{"formula": "monoclinic RbI₂", "sg": "C2/m, monoclinic", "xc": "RS-DDH", "theoretical VBM–CBM gap [eV]": 2.95}
{"formula": "tetragonal yttrium oxide fluoride", "case": "applied [110]–[001] shear of +1.5%", "xc": "GLLB-SC", "theoretical VBM–CBM gap [eV]": 8.71, "experiment": "unstrained YOF (R-3m): band gap = 7.2 eV (powder)"}
{"formula": "orthorhombic MoTaN₂", "sg": "Cmc2₁, orthorhombic", "xc": "HSE06", "theoretical VBM–CBM gap [eV]": 0.00}
{"formula": "orthorhombic Zn₃Mg₂S₄Se", "sg": "Imm2, orthorhombic", "xc": "HSE06", "theoretical VBM–CBM gap [eV]": 3.40}
{"formula": "triclinic Sn₄Ge₂Si₃C₃", "sg": "P1, triclinic", "xc": "HSE06", "theoretical VBM–CBM gap [eV]": 0.00}
{"formula": "rhombohedral AlInO₃", "sg": "R3m, rhombohedral", "case": "-3.6% isotropic strain within the (112̄0) plane", "xc": "HSE06", "theoretical VBM–CBM gap [eV]": 4.00}
{"formula": "rhombohedral NbNa₇O₆", "sg": "R3, rhombohedral", "xc": "DD-RSH-CAM", "theoretical VBM–CBM gap [eV]": 6.28}
{"formula": "rhombohedral Ga₄InP₄Sb", "sg": "R3m, rhombohedral", "case": "lattice parameters set to InGa₄As₄Sb values", "xc": "HSE06", "remark": "doubtful", "theoretical VBM–CBM gap [eV]": 0.21}
{"formula": "trigonal Mo₂Ta₂Se₅Te₃", "sg": "P3m1, trigonal", "xc": "optB88-vdW", "theoretical VBM–CBM gap [eV]": 0.00}
{"formula": "orthorhombic AlWTaTi", "sg": "Imm2, orthorhombic", "xc": "r2SCAN", "theoretical VBM–CBM gap [eV]": 0.00}
{"formula": "tetragonal TiAgLiMgSe₄", "sg": "I4̄, tetragonal", "xc": "HISS", "theoretical VBM–CBM gap [eV]": 2.63}
{"formula": "tetragonal silver indium ditelluride", "sg": "I4̄2d, tetragonal", "case": "uniaxial strain ∥ [110]: +2.25%, transverse dimensions constant", "xc": "r2SCAN+rVV10", "theoretical VBM–CBM gap [eV]": 0.51, "experiment": "unstrained AgInTe2 (I-42d): band gap = 0.93 eV"}
{"formula": "Ti4SnGeAs2Te4", "sg": "I-42m", "case": "at 4.5 GPa", "xc": "HSE06+D3(BJ)", "theoretical VBM–CBM gap [eV]": 0.00}
{"formula": "trigonal PbGa₂Ni₂", "sg": "P3̄m1, trigonal", "xc": "HSE06", "theoretical VBM–CBM gap [eV]": 0.00}
{"formula": "cubic CuNiScMg", "sg": "F4̄3m, cubic", "xc": "r2SCAN", "theoretical VBM–CBM gap [eV]": 0.00}
{"formula": "hexagonal Fe₃SnGe₂", "sg": "P6/mmm, hexagonal", "case": "-0.5% axial strain in the [112̄0] direction", "xc": "rev-vdW-DF2", "theoretical VBM–CBM gap [eV]": 0.00}
{"formula": "Ba2SiGeO6", "sg": "Fm-3m", "xc": "PBEsol+D3(BJ)", "theoretical VBM–CBM gap [eV]": 0.00}
{"formula": "trigonal TiAgKF₆", "sg": "P312, trigonal", "xc": "DD-RSH-CAM", "theoretical VBM–CBM gap [eV]": 8.99}
{"formula": "tetragonal CdZn₅Ni₄Pd₂", "sg": "I4/mmm, tetragonal", "xc": "PBEsol", "theoretical VBM–CBM gap [eV]": 0.00}
{"formula": "rock-salt hafnium(III) nitride", "case": "+0.8% axial strain in the [111] direction", "xc": "r2SCAN+SOC", "theoretical VBM–CBM gap [eV]": 0.00, "experiment": "unstrained HfN (Fm-3m): band gap = 0 eV (a metal, no gap)"}
{"formula": "monoclinic La₄Ge₂Br₃Cl", "sg": "Cm, monoclinic", "xc": "r2SCAN0", "theoretical VBM–CBM gap [eV]": 1.49}
{"formula": "rhombohedral cadmium monoxide", "sg": "R3m, rhombohedral", "xc": "HSE06", "theoretical VBM–CBM gap [eV]": 1.04, "experiment": "CdO (Fm-3m): optical gap = 2.5 eV (direct)"}
{"formula": "monoclinic SnPbSTe", "sg": "P2₁/m, monoclinic", "xc": "PBE0-1/3+SOC", "theoretical VBM–CBM gap [eV]": 1.70}
{"formula": "RhPtNiAl3", "sg": "P3m1", "case": "-3% biaxial strain in the (0001) plane", "xc": "HSE06", "theoretical VBM–CBM gap [eV]": 0.00}